Computed values

Q: What does HSE06 give for CdInGaSnO6 [R3]?
A: The theoretical minimum vertical gap between the valence and conduction bands is 2.91 eV, the theoretical density is 7.28 g/cc and the E_hull (compound itself excluded from the hull) is 68 meV per atom.

Q: What does r2SCAN give for orthorhombic CuHO5VZn [#19]?
A: The theoretical minimum vertical gap between the valence and conduction bands is 1.52 eV.

Task: estimate the HSE06 result for orthorhombic In3Ir5S12 [#74].
Answer: theoretical minimum vertical gap between the valence and conduction bands 1.51 eV

Q: What does HSE06 give for monoclinic CdInSbTe2Zn [#8]?
A: The theoretical minimum vertical gap between the valence and conduction bands is 1.27 eV.

Q: What does HSE06 give for hexagonal ClLiMgS4Ta2 [#188]?
A: The theoretical minimum vertical gap between the valence and conduction bands is 1.85 eV.

Q: What does HSE06 give for TlPbLaSi3O9 [P-1]?
A: The theoretical minimum vertical gap between the valence and conduction bands is 4.64 eV and the theoretical band gap including spin-orbit coupling is 4.18 eV.

Task: estimate the HSE06+D3 result for monoclinic indium selenide bromide [#14].
Answer: theoretical minimum vertical gap between the valence and conduction bands 2.69 eV, theoretical band gap including spin-orbit coupling 2.64 eV, theoretical density 5.56 g/cc and E_hull (compound itself excluded from the hull) -23 meV per atom
Experiment gives InSeBr (CdCl2 type, R-3m) a density of 5.11 g/cm³ (experimental density, not X-ray).

Task: estimate the r2SCANh result for LaAgTi2O6 [P2/c].
Answer: theoretical minimum vertical gap between the valence and conduction bands 2.56 eV and theoretical density 6.27 g/cc

Task: estimate the HSE06 result for orthorhombic BiK2NbO9Ti2 [#25].
Answer: theoretical minimum vertical gap between the valence and conduction bands 4.07 eV

Task: estimate the HSE06 result for hexagonal CaO8Sn3Zn [#186].
Answer: theoretical minimum vertical gap between the valence and conduction bands 3.45 eV and theoretical band gap including spin-orbit coupling 3.45 eV

Q: What does HSE06 give for monoclinic KSSbSe [#9]?
A: The theoretical minimum vertical gap between the valence and conduction bands is 1.92 eV and the theoretical band gap including spin-orbit coupling is 1.86 eV.

Q: What does HSE06 give for rhombohedral CuLuMgTe3 [#160]?
A: The theoretical minimum vertical gap between the valence and conduction bands is 2.18 eV.

Q: What does HSE06 give for K3V5O14 [P-1]?
A: The theoretical minimum vertical gap between the valence and conduction bands is 3.69 eV.

Q: What does HSE06 give for tetragonal Cd2HgSe4Zn [#121]?
A: The theoretical minimum vertical gap between the valence and conduction bands is 1.23 eV.

Task: estimate the HSE06 result for Mg6TiO8 [Fm-3m].
Answer: theoretical minimum vertical gap between the valence and conduction bands 5.59 eV, theoretical density 3.57 g/cc and E_hull (compound itself excluded from the hull) 29 meV per atom

Q: What does HSE06 give for triclinic Al2Br4Cl2F4H14O14Zn7 [#2]?
A: The theoretical minimum vertical gap between the valence and conduction bands is 3.01 eV and the theoretical band gap including spin-orbit coupling is 2.95 eV.

Task: estimate the HSE06 result for K3VO4 [P213].
Answer: theoretical minimum vertical gap between the valence and conduction bands 5.75 eV

Task: estimate the HSE06 result for hexagonal molybdenum(VI) oxide [#173].
Answer: theoretical minimum vertical gap between the valence and conduction bands 4.07 eV, theoretical band gap including spin-orbit coupling 3.72 eV, theoretical density 4.86 g/cc and E_hull (compound itself excluded from the hull) 81 meV per atom
In experiments on MoO3 (Pnma), the density is 4.696 g/cm³ (299 K). In experiments on MoO3 (orthorhombic alpha-MoO3, Pnma), the smallest direct gap is 3.2 eV (nanostructure, diffuse reflectance spectroscopy). In experiments on MoO3 (orthorhombic layer structure, Pbnm, Pnma), the band gap is 3.05 eV (298 K).

Q: What does HSE06 give for tetragonal scandium niobate [#88]?
A: The theoretical minimum vertical gap between the valence and conduction bands is 3.63 eV, the theoretical density is 4.73 g/cc and the E_hull (compound itself excluded from the hull) is 37 meV per atom.
In experiments on ScNbO4 (P2/c), the optical gap is 4.8 eV (from a fit with excitons, not a Tauc plot, at room temperature, by diffuse reflectance, on a powder).

Task: estimate the r2SCANh result for hexagonal KLiSn2Te3 [#186].
Answer: theoretical minimum vertical gap between the valence and conduction bands 1.65 eV, theoretical band gap including spin-orbit coupling 1.30 eV, theoretical density 4.88 g/cc and E_hull (compound itself excluded from the hull) 42 meV per atom

Q: What does HSE06 give for monoclinic As6Be2Sn [#12]?
A: The theoretical minimum vertical gap between the valence and conduction bands is 0.52 eV.

Task: estimate the r2SCANh result for cubic N4ThZr2 [#227].
Answer: theoretical minimum vertical gap between the valence and conduction bands 1.97 eV, theoretical density 7.46 g/cc and E_hull (compound itself excluded from the hull) 45 meV per atom

Q: What does HSE06 give for orthorhombic Ag2CdSiTe4 [#31]?
A: The theoretical minimum vertical gap between the valence and conduction bands is 1.16 eV.

Q: What does HSE06 give for K3LiSi4 [Pnma]?
A: The theoretical minimum vertical gap between the valence and conduction bands is 2.15 eV.

Task: estimate the HSE06 result for orthorhombic ordered CdSe0.25S0.75 [#31].
Answer: theoretical minimum vertical gap between the valence and conduction bands 2.00 eV, theoretical band gap including spin-orbit coupling 1.95 eV, theoretical density 4.93 g/cc and E_hull (compound itself excluded from the hull) 3 meV per atom

Q: What does HSE06 give for Ca2AlTaN4 [I-4]?
A: The theoretical minimum vertical gap between the valence and conduction bands is 4.44 eV, the theoretical band gap including spin-orbit coupling is 4.27 eV, the theoretical density is 4.96 g/cc and the E_hull (compound itself excluded from the hull) is 108 meV per atom.

Task: estimate the r2SCANh result for α-cadmium diphosphide.
Answer: theoretical minimum vertical gap between the valence and conduction bands 2.42 eV, theoretical density 4.14 g/cc and E_hull (compound itself excluded from the hull) -47 meV per atom
As measured, it has a density of 4.19 g/cm³ (α, single crystal, directly measured density). As measured, CdP2 (P43212) has a band gap of 2.02 eV (single crystal, 293 K).

Q: What does HSE06 give for tetragonal Cd2CuS2Sb2Se4Tl [#121]?
A: The theoretical minimum vertical gap between the valence and conduction bands is 1.97 eV.

Task: estimate the HSE06 result for orthorhombic Ge2N2O [#36].
Answer: theoretical minimum vertical gap between the valence and conduction bands 4.53 eV, theoretical density 4.52 g/cc and E_hull (compound itself excluded from the hull) -17 meV per atom

Task: estimate the HSE06 result for Bi2(CO3)3 [Cm].
Answer: theoretical minimum vertical gap between the valence and conduction bands 4.35 eV

Task: estimate the r2SCANh result for orthorhombic Hf2O6Ti [#29].
Answer: theoretical minimum vertical gap between the valence and conduction bands 4.56 eV, theoretical band gap including spin-orbit coupling 4.47 eV, theoretical density 8.50 g/cc and E_hull (compound itself excluded from the hull) 26 meV per atom

Task: estimate the HSE06 result for NiAs-type barium oxide [#194].
Answer: theoretical minimum vertical gap between the valence and conduction bands 3.84 eV
Measurements on BaO (NaCl type, Fm-3m) find a smallest direct gap of 3.98 eV (single crystal, 2 K, direct gap at X point).